Simulation summary

LiCaCl3 (Cmc21), +3.38% shear strain between [001] and [010] by HSE06+D3 -> calculated minimum vertical band gap 6.889 eV, ΔE vs. the undeformed cell 1.187 meV per atom, τ 0.496 GPa
CsI₂KO₁₂Ti₂ (C2, No. 5) by evGW@r2SCAN -> calculated minimum vertical band gap 5.661 eV
C₁₄H₁₂O₈S₄ (P1̄, No. 2), +1.2% uniaxial strain along [100] by GW (G0W0 from r2SCAN) -> calculated minimum vertical band gap 2.962 eV
HfSn2S2Se4 (P3m1) by HSE06+D3(BJ) -> calculated minimum vertical band gap 1.723 eV
GaNbO₄ (P2/c, No. 13) by GW (G0W0 from r2SCAN) -> calculated minimum vertical band gap 4.807 eV
Ag₄In₄S₃Se₅ (P1, No. 1) by mBEEF -> calculated minimum vertical band gap 0.850 eV
SnO2 (I4/m), +1.12% shear strain between [100] and [001] by GW (G0W0 from r2SCAN) -> calculated minimum vertical band gap 4.006 eV; vs measured: unstrained SnO2 (P42/mnm): optical gap = 3.63 eV (powder, diffuse reflectance)
O₆Sc₂Sr₃ (I4/mmm, No. 139) by HSE06 hybrid DFT -> calculated minimum vertical band gap 4.034 eV